Simulation summary

- scandium magnesium oxide (Sc2MgO4) (R3m): HSE06 theoretical smallest direct gap 5.043 eV
- Sr2Sn4Sb3As (Cm): N12-SX theoretical smallest direct gap 0.353 eV
- tetragonal PbTiO3 (P4mm), +2% uniaxial strain along [100]: PET-OMAD-S (machine-learned potential) volume 12.6 Å³/atom [lab value: unstrained PbTiO3 (P4mm): volume = 12.66 Å³/atom (90 K, diffraction)]
- rubidium lithium chloride (RbLiCl2) (P4/nmm), under uniaxial strain of +0.8% in the [001] direction: PBEsol static dielectric constant 7.5
- potassium barium arsenide (KBaAs) (F-43m): r²SCAN-L electron effective mass 0.25 m_e
- zirconium rhodium arsenide (ZrRhAs) (F-43m): LDA volume 18.0 Å³/atom
- Zn4O3S (I-42m), at 12 GPa: HISS theoretical band gap 3.36 eV
- 1T-hafnium diselenide, [1-100], [11-20] shear strain component = +1.2%: r²SCAN+D3(BJ) lowest optical phonon at the zone centre (negative if imaginary) 104.9 cm⁻¹, mean lattice thermal conductivity at 300 K 8.616 W/(m K), lattice thermal conductivity across the c axis at 300 K 11.82 W/(m K), lattice thermal conductivity along the c axis at 300 K 2.203 W/(m K), mean lattice thermal conductivity at 300 K with a single isotope of each element 8.709 W/(m K)
- PbLaO2F (P21/m): HSE06 theoretical smallest direct gap 3.833 eV, hole mass (harmonic mean over directions) 1.165 m_e, shear modulus (Hill average) 21.06 GPa, Young's modulus (Hill average) 54.15 GPa, Poisson's ratio (Hill average) 0.285, longitudinal speed of sound in a polycrystal 3.267 km/s
- tin lead silicide (Sn2PbSi) (I-42d): r²SCAN+SOC density of states within about 0.2 eV of the Fermi level 0.054 states/eV per atom
- intermetallic Sc3CoIn2 (P4/mmm), +1.2% (110) biaxial strain: BEEF-vdW magnetic moment 0.07 μB/atom
- In4SbPBi2 (I-4), +3% (001) biaxial strain: r2SCAN strain normal to the (001) plane -3.394 %
- GaAl3As3Sb (Cm), (100) biaxial strain, ε∥ = -1.5%, ε⊥ = 0: r2SCAN (remark: without LO-TO splitting) highest zone-center phonon 372 cm-1
- LaNiZnSi (R3m): r2SCAN density of states within about 0.2 eV of the Fermi level 0.644 states/eV per atom, mean Fermi velocity 3.636 10⁵ m/s, Drude plasma energy (mean over directions) 4.097 eV, Drude plasma energy (in the basal plane) 4.471 eV, Drude plasma energy (along c) 3.220 eV, resistivity times mean free path, ρλ (mean over directions) 14.42 10⁻¹⁶ Ω m²
- Y5Sc3O4 (C2): r2SCAN formation energy -2.06 eV/atom
- VMoSi3Ge (Cm), +4.5% (100) biaxial strain: r²SCAN+SOC volume 14.4 Å³/atom
- intermetallic Ni5PtCo2 (I4/mmm): r2SCAN density of states within about 0.4 eV of the Fermi level 0.946 states/eV per atom, spin polarisation near the Fermi level -70.42 %, highest zone-centre vibration of the computed cell 296.8 cm⁻¹, largest spin moment on one atom 2.008 μB, energy of mixing from Ni3Co and Pt3Co in the Pm-3m structure -10.09 meV/atom
- RbLiZnF6 (P312), +1.5% uniaxial strain along [0001], other dimensions held: LAK (remark: doubtful: the average over energy may be far from the value at the Fermi level itself, and can even change the other way) density of states within about 0.2 eV of the Fermi level 1.135 states/eV per atom
- BeCu2SiS4 (I-42m), +1% (100) biaxial strain: r2SCAN theoretical band gap 1.86 eV
- vanadium zinc aluminum carbide (V4ZnAlC2) (P-6m2), at the lattice parameters of V4AuAlC2: PBEsol density of states within about 0.2 eV of the Fermi level 0.570 states/eV per atom
- Ag2CdGeSe2Te2 (C2), under uniaxial strain of +0.5% in the [010] direction: PBEsol lowest optical phonon at the zone centre (negative if imaginary) 27.44 cm⁻¹
- barium scandium lithium oxide (Ba2ScLiO4) (P4/mmm): PBEsol bulk modulus 80 GPa
- Hg3CdSe2Te2 (R3m): PBEsol formation energy -0.24 eV/atom
- Cd2SeTe (I-42d): PET-OMAD-S (machine-learned potential) volume 31.1 Å³/atom
- zirconium aluminum silicide (ZrAl2Si2) (P-3m1): PBEsol lowest optical phonon at the zone centre (negative if imaginary) 164.4 cm⁻¹
- intermetallic PdPt5Ag2 (Immm): PET-MAD-S 1.6 (machine-learned potential) bulk modulus 189 GPa
- CdMgSTe (Pmm2), (100) biaxial strain, ε∥ = -2.25%, ε⊥ = 0: PET-OMAD-S+D3(BJ) (machine-learned potential) energy relative to the unstrained cell 10.17 meV/atom, mean in-plane stress, positive in tension -2.775 GPa
- HgHCl (P1): PET-OMAD-S+D3(BJ) (machine-learned potential) volume 20.6 Å³/atom
- Ag2HgGeS3Te (Cm), +3% (001) biaxial strain: r2SCAN volume 25.4 Å³/atom
- KAg2PSe4 (I-42m): r²SCAN+D4 theoretical smallest direct gap 1.099 eV
- gallium scandium indium nitride (GaScIn2N4) (Cm), (100) biaxial strain, ε∥ = +2%, ε⊥ = 0: r2SCAN energy relative to the unstrained cell 13.45 meV/atom, mean in-plane stress, positive in tension 8.863 GPa
- cadmium silicon phosphide chalcopyrite, +1% (100) biaxial strain: HSE06 theoretical smallest direct gap 2.080 eV [lab value: unstrained CdSiP2 (I-42d): smallest direct gap = 2.71 eV (300 K, reflectance spectra)]